Calculated properties

magnesiochromite (MgCr<sub>2</sub>O<sub>4</sub>) / MS2 / atomic volume: 10.3 Å^3/atom; vs measured: volume 10.33 Å³/atom (diffraction)
eulytite (Bi<sub>4</sub>Si<sub>3</sub>O<sub>12</sub>) / revPBE+D3 (remark: of the electrons alone, at long wavelengths) / RI: 2.07 / optical birefringence: 0.000; vs measured: refractive index 2.05 (at 589 nm)